Calculated properties

| compound | symmetry | case | method | result | expt. |
|---|---|---|---|---|---|
| LaNi3Cu2 | Cmmm, #65 | - | PBEsol | aggregate compressional wave velocity VP 5.020 km/s; vt (polycrystal) 2.636 km/s; Debye temperature derived from elastic moduli 363.1 K | LaNi3Cu2 (Haucke compound, P6/mmm): Debye temperature 349.3 K (polycrystal, calorimetric, low-temperature calorimetry) |
| V5Ge | Cmmm, #65 | - | PBEsol | V/N 13.0 A^3/atom | - |
| B2NP | P3m1, #156 | - | revM11 | theoretical VBM–CBM gap 5.50 eV | - |
| SrZn2AlSi | I4mm, #107 | - | PET-OMat-S (machine-learned potential) | isotropic shear modulus μ (Hill approximation) 40.42 GPa; E_Hill 97.06 GPa; stiffness matrix element C11 102.1 GPa; stiffness matrix element C12 18.95 GPa; stiffness matrix element C13 33.95 GPa; stiffness matrix element C33 111.3 GPa | - |
| VSi | Pnma, #62 | in the TiSi lattice | PET-OMAD-S (machine-learned potential) | minimum optical phonon frequency ω_min at the Γ point (imaginary modes negative) 164.5 cm-1 | - |
| tetragonal thallium indium telluride | - | at 3 gigapascals | r²SCAN | unit-cell edge length a 8.320 angstrom; c-axis lattice parameter 7.123 angstrom; mass per unit volume 7.737 g cm⁻³; mean nearest-neighbor separation 2.987 angstrom; shortest In nearest-neighbour distance 2.807 angstrom; largest In–ligand distance in the first coordination shell 2.807 angstrom | TlInTe2 (I4/mcm) at ambient pressure: a = 8.478, c = 7.186 Å (diffraction) |
| Co2RhNi3Mg6 | Immm, #71 | -2% (001) biaxial strain | r²SCAN | theoretical VBM–CBM gap 0.00 eV | - |
| Li4ZnN2 | R-3m, #166 | - | PET-OMat-S (machine-learned potential) | ΔHf -0.45 eV/atom | - |
| ScGa5N6 | P3m1, #156 | - | r²SCANh | theoretical minimum direct band gap 3.171 eV | - |
| CdBeZn2S4 | R3m, #160 | - | PET-OMat-S (machine-learned potential) | ΔHf -0.76 eV/atom | - |
| Zn5S3SeTe | Imm2 | - | PBEsol | effective mass of electrons 0.13 m_e | - |
| La2Zn2AlGa | Cm | - | LDA | ΔHf -0.49 eV/atom | - |